Simulation summary

Within HISS, a neutral S vacancy (site 2 of 2) in Ga8TeSe5S2 (Pm) (32-atom cell) is found to have a theoretical widest gap near the Fermi level of 0.966 eV and a theoretical gap between filled and empty levels of 0.966 eV.
A neutral O vacancy (site 4 of 7) in Al2GeSiO7 (Cc) (44-atom cell) was studied in r2SCAN+rVV10, where its theoretical widest gap near the Fermi level equals 4.406 eV and its theoretical gap between filled and empty levels equals 4.406 eV.
Within DFT-r2SCAN, an As atom occupying a Te lattice site in tetragonal RbK₂TeH (P4/mmm) (substitution level 1/8) is found to have a theoretical widest gap near the Fermi level of 1.856 eV and a theoretical gap between filled and empty levels of 0.585 eV.
Within r2SCAN+D3(BJ)-ATM, trigonal GaAl₅P₆ (P31m) is found to have a theoretical widest gap near the Fermi level of 2.053 eV and a theoretical gap between filled and empty levels of 2.053 eV.
In experiments on undoped ScNbO4 (monoclinic wolframite-type, P2/c), the band gap is 4.8 eV (powder, UV-vis diffuse reflectance). Within DFT-HSE06, an Ag atom occupying a Nb lattice site in monoclinic wolframite scandium niobate (substitution level 1/4) is found to have a theoretical widest gap near the Fermi level of 2.350 eV and a theoretical gap between filled and empty levels of 2.257 eV.
As measured, undoped YVO4 (I41/amd) has an optical gap of 4.0 eV (absorption edge, approximate). A Pb atom occupying a vanadium lattice site in wakefieldite (yttrium orthovanadate) (substitution level 1/6) was studied in DD-r2SCANH (remark: doubtful), where its theoretical widest gap near the Fermi level equals 3.872 eV, its net spin moment of the cell equals 1 μB and its largest spin moment on one atom equals 0.248 μB.
Within HISS, a Te atom occupying a S lattice site (site 2 of 2) in trigonal Zn₃SSe₂ (P3m1) (substitution level 1/8) is found to have a theoretical widest gap near the Fermi level of 2.959 eV and a theoretical gap between filled and empty levels of 2.959 eV.
orthorhombic HfSnO₄ (Cmmm) was studied in DFT-HSE06, where its theoretical widest gap near the Fermi level equals 4.095 eV and its theoretical gap between filled and empty levels equals 4.095 eV.